rhombohedral Ag1 Cu2 Ni1 (R3m) / EAM (force field) (remark: without LO-TO splitting) / highest Γ-point phonon frequency: 255 1/cm
hexagonal N1 Ti1 (P6₃/mmc), on the lattice of HfN / SCAN / computed band gap E_g: 0.0 eV [experiment: unstrained N1 Ti1 (rock-salt (B1), Fm-3m): band gap = 0 eV (a metal, no gap)]
tetragonal Cd2 Se1 Te1 (P4/mmm), at 1.5 GPa / r2SCAN meta-GGA / c13: 43.04 GPa / c33: 117.0 GPa / c44: 26.08 GPa / Poisson's ratio (Voigt–Reuss–Hill average): 0.309 / polycrystalline longitudinal sound velocity: 3.872 km/s / transverse acoustic velocity v_T in polycrystalline form: 2.034 km/s
Ti3Nb3Al2C4 (P-3m1), +3% biaxial strain in the (0001) plane, other dimensions held / DFT (PBE) / DOS within ~0.4 eV of E_F: 0.334 states/eV per atom
cubic CsCdCl₃, -1.5% biaxial strain in the (001) plane / DFT (PBE) / crystallographic density D_x: 3.942 g/cm^3 / average nearest-neighbor distance ⟨d_NN⟩: 2.854 Å / smallest first-neighbour distance of chlorine: 2.622 Å / longest Cl–neighbour distance in the first coordination sphere: 2.693 Å / ε_⊥ (normal to the (001) plane): 1.137 % [experiment: unstrained CsCdCl3 (P63/mmc): density = 3.96 g/cm³ (single crystal, measured density)]
trigonal S1 Se2 Te1 W2 (P3m1), P3m1 order with 13% unlike pairs / rev-vdW-DF2 / average volume per atom: 21 Å^3/atom
Hf4CoIr3Sb4 (P-43m) / DFT (PBEsol) / lowest zone-centre optic mode frequency (negative when imaginary): 91.38 1/cm / birefringence (n_e − n_o): 0.000
hexagonal O3 Sc1 Y1 (P6₃/mmc), -1.2% biaxial strain in the (10-10) plane / DFT (PBE) / computed band gap E_g: 3.3 eV [experiment: O3 Sc1 Y1 (phase not stated): band gap = 5.8 eV (film, co-sputtered on Ge)]
orthorhombic S3 Se1 Te1 Zn5 (Imm2), -0.5% biaxial strain in the (001) plane / LAK / electron effective mass: 0.18 mₑ
tetragonal LaOF (P4/nmm) / PET-OMat-S (machine-learned potential) / average volume per atom: 16 Å^3/atom [experiment: volume = 16.32 Å³/atom (diffraction)]
monoclinic Al1 Ga3 O6 (Cm), +1% biaxial strain in the (001) plane / PET-MAD-S 1.6 (machine-learned potential) / average volume per atom: 10 Å^3/atom
tetragonal Pt1 S1 (P4₂/mmc), -2% biaxial strain in the (001) plane / GW (G₀W₀@PBE) / computed smallest direct gap: 0.952 eV [experiment: unstrained Pt1 S1 (P42/mmc): optical gap = 1.4 eV (at an unstated temperature, by diffuse reflectance)]
hexagonal Cl1 Na1 (P6₃/mmc), started as wurtzite / DFT (PBE) / average volume per atom: 28 Å^3/atom [experiment: Cl1 Na1 (Fm-3m): volume = 22.19 Å³/atom (diffraction)]
cubic Cd1 Ga4 Mg1 O8 (F-43m) / rSCAN (remark: doubtful: it includes the strain energy of another functional's geometry) / formation energy per atom: -2.1 eV atom⁻¹
cubic Ba2 O6 Sn1 Ti1 (Fm-3m), at 8 GPa / rSCAN / computed band gap E_g: 3.6 eV
rutile (TiO₂) / r2SCAN meta-GGA (remark: without LO-TO splitting) / highest Γ-point phonon frequency: 812 1/cm [experiment: highest zone-centre phonon = 826 cm⁻¹ (rutile, single crystal, B2g mode)]
ZrO2 (P42/nmc), -1.2% biaxial strain in the (110) plane / DFT (PBE) / static relative permittivity: 64 [experiment: unstrained ZrO2 (tetragonal, P42/nmc): static permittivity = 26 (ceramic, 298 K, at 100 kHz)]
monoclinic Al2 Bi1 Ni4 Sb1 (Pm), +1% uniaxial strain along [001], other dimensions held / AM05 / DOS within ~0.2 eV of E_F: 0.492 states/eV per atom / strain energy per atom: 0.676 meV/atom / uniaxial stress (tension positive): 1.430 GPa
Bi2 Br3 I3, ultrathin sheet, +4.8% uniaxial strain in its plane, at right angles to a shortest lattice vector / HSE06@PBE / computed band gap E_g: 3.3 eV
orthorhombic I1 S1 Sb1 (Pnma), started as Pna21 / PET-OMAD-S+D3(BJ) (machine-learned potential) / formation energy per atom: -0.6 eV atom⁻¹ [experiment: I1 S1 Sb1 (phase not stated): formation enthalpy = -25.4 kcal/mol (vapour pressure measurement)]
hexagonal Al2 S1 Se1 (P-6m2), +1.6% biaxial strain in the (0001) plane, other dimensions held / PBE+D3(BJ) (remark: without LO-TO splitting) / highest Γ-point phonon frequency: 473 1/cm
orthorhombic Mg2 O3 Zn1 (Pmmm), at 3 GPa / DFT (PBEsol) / longest O–neighbour distance in the first coordination sphere: 2.122 Å / dilatation ΔV/V: -1.694 %
trigonal Te (P3121), at 8 GPa / PBE+D3(BJ) / dilatation ΔV/V: -15.45 %
orthorhombic Hf1 N2 Nb1 (Pmmn) / MACE-MPA-0 (machine-learned potential) / formation energy per atom: -1.5 eV atom⁻¹